Computed values

Crystal & Symmetry & Case & Functional & Remark & Result & expt. \\
\hline
AgAl & R-3m & Ga substituting for Al (next to 3 Ag and 9 Al), 1 in 16 & DFT-PBEsol & - & substitutional energy 0.06 eV & - \\
rhombohedral Ba2Pd6BAs & #166 & F_B, on 1 of 4 sublattice sites & DFT-r2SCAN & - & substitutional energy -2.04 eV & - \\
tetragonal BaIrNiSi2 & #119 & Ag_Ir, on 1 of 5 sublattice sites & DFT-HSE06 & - & N(E) within ~0.4 eV of E_F 0.404 states/eV per atom & - \\
monoclinic YInSe3(010) & #11 & 6.2 Å thin film & DFT-PBEsol & - & surface energy γ 0.56 J/m^2 & - \\
tetragonal Sc5Si3(101) & #140 & 7.1 Å thin film & DFT-HSE06 & doubtful: it includes the strain energy of another functional's geometry & surface energy γ 1.35 J/m^2 & - \\
monoclinic Al6P5Sb(100) & #5 & 17.7 Å thin film & HISS & - & E_vac − E_CBM 4.28 eV & - \\
tetragonal Pd4As(001) & #114 & 11.3 Å thin film & r2SCAN+SOC & - & N(E) within ~0.2 eV of E_F 0.590 states/eV per atom & - \\
hexagonal ScZr2Zn6(10-10) & #191 & 19.2 Å thin film & DFT-HSE06 & doubtful: it includes the strain energy of another functional's geometry & surface energy γ 1.77 J/m^2 & - \\
CrCoNi2 & P4/mmm & - & DFT (LDA) & - & net magnetization 0.28 μB per atom & - \\
tetragonal Pr2CuO4 & #139 & - & DFT-PBEsol & - & V/N 12.8 A^3/atom & volume = 13.69 Å³/atom (diffraction) \\
orthorhombic Y3GaS6 & #36 & Sn_Ga, on 1 of 4 sublattice sites & PET-OMat-S+D3(BJ) (machine-learned potential) & - & substitutional energy 1.28 eV & - \\
tetragonal Pd3NiSe4 & #84 & - & DFT-r2SCAN & - & lattice parameter a 6.718 Å; lattice constant c 6.877 Å & - \\
In2Ga2SSe3 & Pm & sheet, 2 layers & r2SCAN+D3(BJ) & - & hole conductivity effective mass (directional harmonic mean) 3.086 m₀ & - \\
Ba5Nb4O15 & P-3m1 & Ru substituting for Nb (6-fold site), 1 in 4 & DFT-PBEsol & - & net spin magnetic moment per cell 3 Bohr magnetons; maximum local spin moment 1.528 Bohr magnetons & - \\
tetragonal ScHfAu4 & #123 & - & r2SCAN+D3(BJ) & - & enthalpy of formation -0.78 eV/atom & - \\
HfSnPtSe6 & - & neutral Se_Pt in a sheet, 36-atom host supercell & HSEsol & - & computed largest eigenvalue gap in the neighborhood of the Fermi level 1.501 eV; computed energy gap between occupied and unoccupied states 1.501 eV & - \\
rhombohedral CaY2SnO6 & #146 & Sc_Ca, on 1 of 4 sublattice sites & DFT-r2SCAN & - & lattice parameter a 5.677 Å; lattice constant c 14.82 Å; doped-site bond distance d_avg, averaged over the 6 nearest neighbours 2.177 Å; relative variation of the volume per atom -0.696 % & - \\
monoclinic Hg2Zn3S5 & #8 & Al_Zn (site 3 of 3), on 1 of 9 sublattice sites & rev-vdW-DF2 & doubtful: it includes the strain energy of another functional's geometry & substitutional energy -0.22 eV & - \\
hexagonal Nb2CrFe3(10-10) & #194 & 8.3 Å thin film & DFT-PBEsol & - & surface energy γ 3.23 J/m^2 & - \\
monoclinic Ba6PdN & #12 & Pb_Pd, Pb doping level: 25% & DFT-PBEsol & - & N(E) within ~0.4 eV of E_F 1.072 states/eV per atom & - \\
hexagonal SrTa4O11 & #182 & - & r2SCAN+D3(BJ)-ATM & - & enthalpy of formation -3.24 eV/atom & - \\
FrVTe2 & C2/c & (001) surface, 5.6 Å film & DFT-HSE06 & doubtful: it includes the strain energy of another functional's geometry & surface energy γ 0.32 J/m^2 & - \\
Ta5Mo4Co & P4/mmm & (110) surface, 9.0 Å film & vdW-DF3-opt1 & doubtful: it includes the strain energy of another functional's geometry & surface energy γ 2.87 J/m^2 & - \\
orthorhombic Mg2Y2Cu & #72 & - & DFT-r2SCAN & - & lattice parameter a 6.428 Å; b 13.64 Å; lattice constant c 5.515 Å; ρ 3.984 g/cm³; avg. NN distance r_NN 2.841 Å; shortest interatomic distance d_min 2.757 Å & - \\